monoclinic Ag2CO3, at 10 GPa | HSE06 | calculated direct gap E_g,dir: 2.840 eV
BaCuO4 (P-1) | PBEsol (remark: without LO-TO splitting) | highest-frequency Γ mode without LO–TO splitting: 1191 cm⁻¹
AlGaInAs3 (P3m1), -1.5% uniaxial strain along [0001] | PBEsol | V/N: 24.3 Å^3/atom
SnHgSr (P6_3mc), +2% uniaxial strain along [0001] | PBEsol (remark: without LO-TO splitting) | highest-frequency Γ mode without LO–TO splitting: 136 cm⁻¹
SrBa2Li3P3 (R32) | PBEsol (remark: doubtful) | one-third of the trace of the high-frequency dielectric tensor: 9.353 | isotropically averaged refractive index n(λ → ∞): 3.058
AlZn2MgCa (I-4m2) | r2SCAN+D4 | near-Fermi-level density of states (DOS, window half-width ≈ 0.2 eV): 0.459 states/eV per atom
HfNbSnS6 (R3) | rVV10 | E_form: -1.07 eV/atom
Al5N2PAs2 (R3m) | HSE03 | V/N: 17.0 Å^3/atom
CdZn3GeO6 (R3m) | r2SCAN+D3(BJ) | V/N: 11.7 Å^3/atom
SnC (P4_2/mnm), -0.5% uniaxial strain along [001] | PBEsol | V/N: 16.7 Å^3/atom
Mo2Nb (Fd-3m) | PBEsol | highest Γ-point phonon frequency of the simulation cell: 366.4 cm⁻¹ | ν_H: 0.420 | v_L (polycrystal): 5.556 km s⁻¹ | transverse elastic wave velocity in the polycrystal: 2.064 km s⁻¹ | θ_D from elastic constants: 272.7 K
CaCuO2 (P4/mmm) | PBEsol+D4 | V/N: 11.3 Å^3/atom
HfFeF6 (R-3m) | PBEsol | spin polarisation of the electronic states near the Fermi level: -100 % | largest local magnetic moment (spin contribution): 3.550 Bohr magnetons
TiTaNbC3 (P-3m1) | BLYP | V/N: 11.3 Å^3/atom
Sn2PtBa (R-3m) | MACE-MPA-0 (machine-learned potential) | E_form: -0.74 eV/atom
Hg5MgSe4Te2 (P3m1), -2% biaxial strain in the (0001) plane | PET-MAD-S 1.6 (machine-learned potential) (remark: without LO-TO splitting) | highest-frequency Γ mode without LO–TO splitting: 267 cm⁻¹
Pt2Ru4MoTa (I4/mmm) | r²SCAN | softest optical mode frequency at q = 0 (negative if unstable): -60.22 cm⁻¹
InPdNiSc (F-43m) | PBEsol+DMFT | largest lasting magnetic moment of any d shell in the paramagnetic regime: 0.105 Bohr magnetons | max. d-shell μ_inst: 0.991 Bohr magnetons | quasiparticle mass enhancement: 1.206
Nb4Ni (Fmmm), at 8 GPa | optB86b-vdW | calculated band gap: 0.00 eV
ZnIn2PbCl6 (R3) | PBEsol | V/N: 27.6 Å^3/atom
Al2H5F (C2) | PET-OMAD-S (machine-learned potential) | incompressibility: 31 GPa
KRb2CsS2 (P-4m2), +3.6% uniaxial strain along [100] | r²SCAN | softest optical mode frequency at q = 0 (negative if unstable): 44.35 cm⁻¹ | one-third of the trace of the high-frequency dielectric tensor: 3.048 | isotropically averaged refractive index n(λ → ∞): 1.746
Nb3WTa2 (Amm2) | PBEsol | E_form: -0.02 eV/atom
Hg2Cu4SiGeS8 (Pm), +1% uniaxial strain along [100] | r2SCAN+SOC | calculated band gap: 0.54 eV
BaAl2O4 (C2), -1.2% uniaxial strain along [001] | optB88-vdW | calculated direct gap E_g,dir: 4.300 eV; vs expt.: BaAl2O4 (P63): optical gap 6.5 eV (roughly, at 10 K, by ultraviolet excitation spectroscopy, on a powder)
CuCNTe (R3m) | PBEsol | V/N: 22.8 Å^3/atom
Pd3In (Pm-3m), -1.5% biaxial strain in the (111) plane | PBEsol | V/N: 15.4 Å^3/atom
Ni3O4 (Cmmm) | PBEsol (remark: not the ground state; doubtful) | near-Fermi-level density of states (DOS, window half-width ≈ 0.4 eV): 0.788 states/eV per atom
YZr2Rh3 (P4/mmm) | LDA | V/N: 17.6 Å^3/atom
TiVMoSnS8 (P2/m) | HSE06+D3(BJ) | V/N: 18.5 Å^3/atom
AlBNP (Pmc2_1), +3% biaxial strain in the (001) plane | r²SCAN | longest P–neighbour distance in the first coordination sphere: 2.080 Å | strain component in the direction normal to (001): -1.813 %
Ga7P2As2Sb3 (R3m) | HSE06 | V/N: 24.7 Å^3/atom